Simulation summary

Formula; Symmetry; System; expt.; Functional; Remark; Result
monoclinic InSe; -; 2D sheet, 4 layers; InSe (layered, R3m): electron affinity 4.45 eV (few layers); HSE06@PBE; -; electron affinity 4.0 eV
aluminum nitride AlN; -; lead substitutional on aluminum (Pb_Al), under +1% of biaxial strain in the (0001) plane, 2.78% Pb; undoped AlN (wurtzite, P63mc): band gap 6.2 eV (298 K); revPBE+D3(BJ); -; "calculated widest gap near the Fermi level 2.322 eV; calculated gap between filled and empty levels 0.167 eV"
Ti4TaNb2Al9; Pmmm; -; -; r²SCAN+rVV10; -; density of states within about 0.4 eV of the Fermi level 0.547 states/eV per atom
Ga2In3AlTe4S4; Pm, monoclinic; -; -; PET-OMat-S (machine-learned potential); doubtful: the cell and its end members may not have kept one structure; energy of mixing from In2GaTe2S2 and Al2GaTe2S2 in the Pm structure 3.069 meV/atom